Simulation summary

At the PET-OMat-S+D3(BJ) (machine-learned potential) level, Al2Se4Sr (I422) shows a V/N of 26.0 Å³/atom. According to r2SCAN meta-GGA, AsO8VY2 (I-4m2) has a V/N of 13.3 Å³/atom. According to DFT (PBEsol), wolframite-type magnesium tungsten oxide (P2/c) has a V/N of 10.9 Å³/atom. Measurements on it find a volume of 11.00 Å³/atom (diffraction). According to DFT (PBEsol), Hf2SSeTe2 (Imm2) has a V/N of 27.4 Å³/atom. According to MACE-MPA-0 (machine-learned potential), GeMn2Se4 (Cmmm) (remark: not the ground state) has a V/N of 21.5 Å³/atom. In experiments on GeMn2Se4 (Pnma), the volume is 23.35 Å³/atom (diffraction). According to r2SCAN meta-GGA, ilmenite magnesium metastannate has a V/N of 11.3 Å³/atom. At the MEAM (force field) level, FeMn2Ni (Pmm2) (under 4 GPa) shows a V/N of 11.6 Å³/atom. At the r²SCAN+rVV10+SOC level, Ba2MgInZn2Ga4 (C222) (-0.5% biaxial strain in the (001) plane) shows a V/N of 23.1 Å³/atom.